BaAgAsS<sub>4</sub> (I-4, tetragonal) / MVS (remark: doubtful) / harmonic average of the effective mass of holes over crystal directions 3.543 m0
RbKPb2Sb2 (P3m1) / r2SCAN+SOC / cell volume per atom 39.5 Å³/atom
BeHg<sub>2</sub>SSe<sub>2</sub> (Imm2, orthorhombic) / HSE06 / calculated band gap E<sub>g</sub> 0.81 eV
Cd2Zn4SeTe5 (P3m1) / PET-OMat-S (machine-learned potential) / compression modulus 39 GPa
MgPbSn2Se4 (P2/m), +1.8% shear strain between [100] and [010] / HSE06 / calculated E<sub>g</sub>^dir 0.169 eV / strain-induced change in total energy 0.817 meV per atom / τ 0.589 GPa
PbCd<sub>2</sub>ZnSe<sub>4</sub> (Cm, monoclinic) / SCAN+rVV10 (remark: doubtful: it includes the strain energy of another functional's geometry) / heat of formation -0.56 eV atom⁻¹
Cu<sub>2</sub>ZnSi<sub>2</sub> (C2/m, monoclinic), (001) plane strained biaxially by +2% / PBEsol / cell volume per atom 14.6 Å³/atom
Ta2Pd4Hg3 (C2/m) / PBEsol / avg. NN distance at the Hg site (12 neighbors) 2.892 angstrom
calcite-type FeBO<sub>3</sub>, +2% strain along the [0001] axis, no transverse cell relaxation / PBEsol / harmonic average of the effective mass of holes over crystal directions 0.858 m0 / maximum spin magnetic moment on a single atom 3.831 μB / strain-induced change in total energy 2.229 meV per atom / uniaxial stress (+ tensile, − compressive) 4.378 GPa [lab value: unstrained FeBO3 (R-3c): ordered moment 4.7 μB (for Fe, at 77 K)]
TiWCo<sub>3</sub> (Cc, monoclinic) / PBEsol / theoretical density 11.08 g cm⁻³ / mean nearest-neighbour distance 2.359 angstrom / unit-cell edge length a 5.215 angstrom / b 8.101 angstrom / unit-cell parameter c 6.344 angstrom / β angle of the conventional unit cell 114.0 °
Ti<sub>2</sub>AlC MAX phase / HSE06 / elastic modulus C<sub>33</sub> 303.3 GPa / elastic modulus C<sub>44</sub> 126.0 GPa / VRH Poisson's ratio 0.169 / aggregate compressional wave velocity V<sub>P</sub> 8.940 km s⁻¹ / S-wave velocity of the polycrystalline material 5.644 km s⁻¹ / elastic Debye temperature θ<sub>D</sub> 772.9 K [lab value: Poisson's ratio 0.19 (polycrystal, ultrasonic speeds of sound), longitudinal speed of sound 8.53 km/s (by ultrasonic pulse echo, on a polycrystal), transverse speed of sound 5.423 km/s (polycrystal, resonant ultrasound spectroscopy), Debye temperature 746 K (211 MAX phase, calorimetric)]
VSe (P6<sub>3</sub>/mmc, hexagonal), uniaxially strained by +0.8% along [1-100] / HSE06 (remark: not the ground state) / maximum spin magnetic moment on a single atom 2.734 μB
W<sub>5</sub>Si<sub>3</sub> (I4/mcm, tetragonal) / optB86b-vdW / density of states within about 0.4 eV of the Fermi energy 0.577 states/eV per atom
Zr3VSe8 (R-3m) / HSE06 / net magnetization 0.13 Bohr magnetons per atom
HfFe<sub>2</sub>Al (Fm-3m, cubic), uniaxially strained by -1% along [110] / PBEsol+DMFT / largest long-lived d-shell local moment in the paramagnetic state 0.455 μB / highest instantaneous on-site magnetic moment of the d electrons 1.715 μB / effective mass enhancement 1.555
MgGeO<sub>3</sub> (Pnma, orthorhombic), at the lattice parameters of MgSiO<sub>3</sub> / HSE06 / calculated E<sub>g</sub>^dir 6.611 eV [lab value: unstrained MgGeO3 (Pbca): optical gap 5.68 eV (polycrystal, 295 K, diffuse reflectance)]
EuNiSn3 (I4mm), +1.6% biaxial strain in the (001) plane, other dimensions held / PBEsol / density of states within about 0.2 eV of the Fermi energy 0.663 states/eV per atom / spin polarization near E<sub>F</sub> 45.35 % / maximum spin magnetic moment on a single atom 6.572 μB / strain-induced change in total energy 5.455 meV per atom / average in-plane normal stress (+ tensile, − compressive) 2.404 GPa
Li<sub>2</sub>MgSnTe<sub>4</sub> (I-4, tetragonal) / rSCAN (remark: doubtful: it includes the strain energy of another functional's geometry) / heat of formation -0.79 eV atom⁻¹
BeCd<sub>3</sub>TeS<sub>3</sub> (Amm2, orthorhombic) / PBEsol+D3(BJ) / strong optical absorption onset E<sub>onset</sub> at 10 μm⁻¹ 2.650 eV / optical reflectivity at a wavelength of 589 nm 24.21 % / n at 589 nm 2.914 / k at 589 nm 0.243 / n at 193 nm 1.976 / k at 193 nm 1.937
Cs<sub>2</sub>TaCl<sub>4</sub>I<sub>2</sub> (I4/mmm, tetragonal) / PET-MAD-S 1.6 (machine-learned potential) (remark: without LO-TO splitting) / highest Γ-point phonon frequency 317 cm^-1
TlHgBr<sub>3</sub> (Pm-3m, cubic) / r²SCAN / density of states within about 0.2 eV of the Fermi energy 0.141 states/eV per atom
Cr5Fe (Cmmm) / r²SCAN (remark: doubtful) / compression modulus 119 GPa
ordered Cs<sub>2</sub>Rb<sub>0.5</sub>K<sub>0.5</sub>Sb (P-62m, hexagonal) / HSE06 / calculated band gap E<sub>g</sub> 0.67 eV
KGaOTe (Pmm2, orthorhombic) / PBEsol / cell volume per atom 25.3 Å³/atom